First-principles data

La2Au3Zn in Pmm2 by MACE-MPA-0 (machine-learned potential) → volume 24.2 Å³/atom
hcp Cd by DFT (PBEsol) (remark: without LO-TO splitting) → highest zone-center phonon frequency 104 cm-1
Ba2OsBiO6 in R-3, at a pressure of 6 GPa by DFT (PBEsol) (remark: not the ground state) → largest spin moment on one atom 1.477 μB
ordered In0.5Ga0.25Al0.25P in P-4m2 by r2SCAN meta-GGA → shear modulus (Hill average) 42.89 GPa, Young's modulus (Hill average) 108.8 GPa, elastic constant C11 144.2 GPa, elastic constant C12 31.42 GPa, elastic constant C13 59.09 GPa
PdTe2 in P-3m1, uniaxial [11-20] strain of -2% by DFT (PBEsol) (remark: without LO-TO splitting) → highest zone-center phonon frequency 187 cm-1
AgTlSe2 in R-3m, +2.4% (11-20) biaxial strain by HSE06 hybrid DFT (remark: doubtful: the cells may differ in a second way, such as a distortion that only some of them made, so their differences needn't come from the stated change) → computed band gap 0.00 eV; vs experiment: unstrained AgTlSe2 (phase not stated): band gap = 0.7 eV
Ca2Mg3Zn in R-3m by OFR2 → formation energy -0.14 eV/atom
ordered AlAs0.6Sb0.4 in Imm2, in the Ga5As3Sb2 lattice by HSE06 hybrid DFT → computed band gap 1.36 eV
LaYNb2O8 in I-4 by DD-RSH-CAM → computed band gap 7.03 eV
MgCdS2 in P-4m2, -3.6% biaxial strain in the (001) plane, other dimensions held by HSE06 hybrid DFT → computed smallest direct gap 3.248 eV
BaCuIn in P-6m2 by DFT (PBEsol) → elastic constant C13 28.65 GPa, elastic constant C33 38.30 GPa, elastic constant C44 15.43 GPa, Drude plasma energy (mean over directions) 4.639 eV, Drude plasma energy (in the basal plane) 4.774 eV, Drude plasma energy (along c) 4.357 eV
BaSiF6 in R-3m by DFT-LDA → volume 12.3 Å³/atom; vs experiment: volume = 13.08 Å³/atom (diffraction)
TaCrIr10 in C2/m by r2SCAN meta-GGA → density of states within about 0.4 eV of the Fermi level 0.731 states/eV per atom, spin polarisation near the Fermi level 13.65 %, largest spin moment on one atom 2.429 μB
Al2In3NAs4 in Cm by r2SCAN meta-GGA → density of states within about 0.4 eV of the Fermi level 0.033 states/eV per atom, highest zone-centre vibration of the computed cell 665.9 cm⁻¹, energy of mixing from In5NAs4 and Al5NAs4 in the Imm2 structure -8.561 meV/atom
ZnCd5S4Se2 in Cm by DFT (PBEsol) → transverse speed of sound in a polycrystal 1.889 km/s, elastic Debye temperature 217.1 K
Ta3Sn in Pm-3n, -1.2% biaxial strain in the (001) plane by r2SCAN+SOC → density of states within about 0.2 eV of the Fermi level 1.078 states/eV per atom, energy relative to the unstrained cell 5.040 meV/atom, mean in-plane stress, positive in tension -4.042 GPa
CsRb2Br3F6 in C2/m by HSE06 hybrid DFT → volume 29.3 Å³/atom
ordered CdS0.4Te0.6 in I-4m2 by r2SCAN meta-GGA → mean electron effective mass 0.10 m_e
PtIrSi in P4/nmm by DFT (PBEsol) → density of states within about 0.2 eV of the Fermi level 0.492 states/eV per atom, elastic constant C11 285.6 GPa, elastic constant C12 180.2 GPa, elastic constant C13 197.9 GPa, elastic constant C33 358.8 GPa, elastic constant C44 -1.89 GPa
KIrS2 in R3m by evGW@r2SCAN → computed band gap 2.31 eV
Sr6Te5Se in C2/m by r2SCAN+D3(BJ)-ATM → volume 35.9 Å³/atom
MnAl4 in Im-3m, in the MnGa4 lattice by DFT (PBEsol) → net magnetic moment 0.00 μB/atom
orthorhombic tridymite (SiO2) in C2221, +2% biaxial strain in (100), no Poisson relaxation by HSE06 hybrid DFT → computed band gap 7.22 eV; vs experiment: unstrained SiO2 (phase not stated): band gap = 9.0 eV (indirect)
MoZn3Ga3 in R-3m by r2SCAN meta-GGA (remark: doubtful: the k-mesh, or the interpolation on it, may be too coarse) → phonon-limited resistivity at 300 K 49.1 μΩ cm
Zn5Sn3Se8 in R-3m by PET-OMat-S (machine-learned potential) (remark: without LO-TO splitting) → highest zone-center phonon frequency 165 cm-1
Al2SSe2 in I41md by PBEsol+D3(BJ) → computed band gap 2.73 eV
ordered In0.6Al0.4Sb0.6As0.4 in R3m by PET-OMat-S (machine-learned potential) (remark: without LO-TO splitting) → highest zone-center phonon frequency 336 cm-1
ordered Mg0.25Cd0.5Zn0.25S0.25Se0.75 in Pm by r2SCAN+SOC → computed band gap 1.33 eV
YInN2 in P3m1 by SCAN → computed band gap 0.85 eV
LaBiRuAlO6 in R3 by r2SCAN meta-GGA (remark: without LO-TO splitting) → highest zone-center phonon frequency 720 cm-1
Ta2VRu3Co3Pt3 in P-1 by r2SCAN meta-GGA → volume 13.6 Å³/atom
CuInSb in P21/m by DFT (PBEsol) → bulk modulus 58 GPa